Ga1 O3 Y1 (Pm-3m) | rSCAN | formation energy: -2.72 eV/atom
ordered Ta0.5Nb0.5C (P-3m1), at 8 GPa | r²SCAN (remark: doubtful) | density of states within about 0.2 eV of the Fermi level: 0.451 states/eV per atom
La2Co2SiGeP2 (P21/m), no spin | HSE | computed band gap: 0.00 eV
Nb1 S3 Se1 Sn1 (Pm) | rev-vdW-DF2 | formation energy: -0.72 eV/atom
Ga5 Ir1 Nb1 (P4/mmm) | DFT-LDA | density of states within about 0.2 eV of the Fermi level: 0.489 states/eV per atom
Ag2 Cu1 Li3 (Amm2), -3% biaxial strain in the (001) plane | r2SCAN+rVV10 (remark: doubtful) | energy relative to the unstrained cell: 8.076 meV/atom
MnRuFeAl (F-43m) | PBEsol+DMFT (remark: not the ground state) | largest lasting moment of a d shell in the paramagnet: 2.589 μB | largest instantaneous moment of a d shell: 2.980 μB
Ti3Sn (Cmcm) | optPBE-vdW | computed band gap: 0.00 eV
beryllium oxide (F-43m) | TPSS (remark: doubtful: it includes the strain energy of another functional's geometry) | energy relative to the P42/mnm structure: -11.95 meV/atom
PbSnO3 (R-3), on the lattice of CaSnO3 | r²SCAN | computed smallest direct gap: 2.513 eV; vs experimental value: unstrained PbSnO3 (Fd-3m): band gap = 2.8 eV (powder, UV-vis diffuse reflectance)
LiIn3As2S2 (P-4m2) | BEEF-vdW | computed band gap: 0.23 eV
Bi1 O2 Te1 Y1 (P21/m) | HSE | onset of strong absorption (10 per μm): 3.164 eV | reflectance at 589 nm: 27.87 % | refractive index at 589 nm: 3.237 | extinction coefficient at 589 nm: 0.000 | refractive index at 193 nm: 1.751 | extinction coefficient at 193 nm: 1.830
AlB3NP3 (Pm) | MACE-MPA-0 (machine-learned potential) | shear modulus (Hill average): 66.73 GPa | Young's modulus (Hill average): 172.8 GPa | Poisson's ratio (Hill average): 0.294 | Vickers hardness (empirical estimate): 10.08 GPa | longitudinal speed of sound in a polycrystal: 8.823 km/s | transverse speed of sound in a polycrystal: 4.763 km/s
Ge3 Mo1 Zr4 (I4/mcm) | HSE | formation energy: -0.79 eV/atom
Al3 Ru1 Ti1 (P3m1) | GGA-PBEsol | reflectance at 589 nm: 50.34 % | refractive index at 589 nm: 3.089 | extinction coefficient at 589 nm: 2.857 | refractive index at 193 nm: 1.414 | extinction coefficient at 193 nm: 2.452
ordered ReSnS3.5Se0.5 (P3m1) | LDA (VWN) | net magnetic moment: 0.13 μB/atom
Mg2CdHg2Te5 (C2221) | optB88-vdW (remark: doubtful: it includes the strain energy of another functional's geometry) | energy relative to the C222 order: -0.007 meV/atom
Al3 Au2 Hf1 Pt1 Zr2 (Amm2), -4.5% biaxial strain in the (001) plane | SevenNet-0 (machine-learned potential) | energy relative to the unstrained cell: 18.87 meV/atom | mean in-plane stress, positive in tension: -3.419 GPa
Ba7 Li2 O40 P12 Sn2 (P-1) | r²SCAN | formation energy: -2.72 eV/atom
Pt1 S4 Te4 Ti3 (P2/m), on the lattice of Hf3PtS4Te4 | rev-vdW-DF2 | density of states within about 0.4 eV of the Fermi level: 0.467 states/eV per atom
Ta1 W7 (P4/mmm), -1% biaxial strain in the (100) plane | r²SCAN | computed band gap: 0.00 eV
Fe3In2B2 (Cmmm) | MACE-MPA-0 (machine-learned potential) | formation energy: -0.01 eV/atom
Al2 Ta1 Ti2 W3 (C2) | DFT-LDA | density of states within about 0.2 eV of the Fermi level: 1.126 states/eV per atom
SrAg3 (P63/mmc) | r2SCAN+SOC (remark: doubtful) | density of states within about 0.2 eV of the Fermi level: 0.303 states/eV per atom